## Cs2BiCuBr6 in Fm-3m
r2SCAN results
average volume per atom: 33.8 Å^3/atom

## PrMn7O12 in No. 204
r2SCAN results
average volume per atom: 10.3 Å^3/atom

## CsRb2AuGe4 in Pmmn
r2SCAN+rVV10 results
average volume per atom: 33.1 Å^3/atom

## AgBaErS3 in C2/m
PBE results
average volume per atom: 24.7 Å^3/atom
expt.: volume 24.02 Å³/atom (diffraction)

## SrIn2Te2Cl2 in No. 156
r2SCAN+rVV10 results
average volume per atom: 33.7 Å^3/atom

## Hg2SiO4 in No. 88
HSE06 results
average volume per atom: 18.4 Å^3/atom

## Sr2IrO4 in I4/mmm
r2SCAN results
average volume per atom: 13.8 Å^3/atom
expt.: Sr2IrO4 (I41/acd): volume 13.89 Å³/atom (diffraction)

## Rb2SnTeO6 in No. 163
r2SCAN results
average volume per atom: 16.8 Å^3/atom

## In2W3O12 in No. 146
PBE results
average volume per atom: 21.3 Å^3/atom
expt.: In2W3O12 (Pbcn): volume 18.38 Å³/atom (diffraction)

## CaCN2 in No. 36
r2SCAN results
average volume per atom: 11.5 Å^3/atom
expt.: CaCN2 (R-3m): volume 14.54 Å³/atom (diffraction)

## Li(NH3)Cl in No. 4
optB86b-vdW results
average volume per atom: 11.8 Å^3/atom

## K2PdBr4 in No. 123
r2SCAN results
average volume per atom: 34.1 Å^3/atom
expt.: volume 33.79 Å³/atom (diffraction)

## NaSrSb in No. 189
PBE results
average volume per atom: 32.4 Å^3/atom

## NaCa2CmSe4 in No. 139
r2SCAN results
average volume per atom: 26.2 Å^3/atom

## Fr2NaSbCl6 in R-3m
HSEsol results
average volume per atom: 31.9 Å^3/atom

## Zr5Nb9C4 in P4mm
r2SCAN results
average volume per atom: 16.3 Å^3/atom

## IrAu3Zn4 in No. 25
r2SCAN results
average volume per atom: 15.1 Å^3/atom

## V7O12 in No. 2
r2SCAN+U results
average volume per atom: 10.5 Å^3/atom

## CuMnP2O7 in No. 5
r2SCAN+U results
average volume per atom: 11.2 Å^3/atom

## HfNbBe4 in F-43m
r2SCAN results
average volume per atom: 12.3 Å^3/atom

## EuAgSb in No. 194
r2SCAN results
average volume per atom: 27.1 Å^3/atom
expt.: volume 27.03 Å³/atom (diffraction)

## Co3IrBe4 in No. 65
PBE results
average volume per atom: 9.4 Å^3/atom

## GdRu4Ge4Sb2 in No. 121
r2SCAN results
average volume per atom: 18.6 Å^3/atom

## CaBiF7 in No. 11
r2SCAN results
average volume per atom: 14.7 Å^3/atom

## PrDyRh2 in No. 225
PBE results
average volume per atom: 21.5 Å^3/atom

## MnOsAl in No. 156
r2SCAN results
average volume per atom: 13.5 Å^3/atom

## Y3Au3Bi4 in I-43d
r2SCAN results
average volume per atom: 25.9 Å^3/atom

## Li3AlMo2O6 in R3m
r2SCAN+U results
average volume per atom: 9.0 Å^3/atom

## LaCuOS in P4/nmm
r2SCANh results
average volume per atom: 16.9 Å^3/atom
expt.: volume 17.00 Å³/atom (diffraction)

## Rb2NaMnCl6 in No. 14
PBE+U results
average volume per atom: 28.5 Å^3/atom

## Mn2TiTcO6 in No. 146
r2SCAN+U results
average volume per atom: 11.1 Å^3/atom

## Mg7Zr3As4Se6 in P3m1, no spin
r2SCAN+rVV10 results
average volume per atom: 20.4 Å^3/atom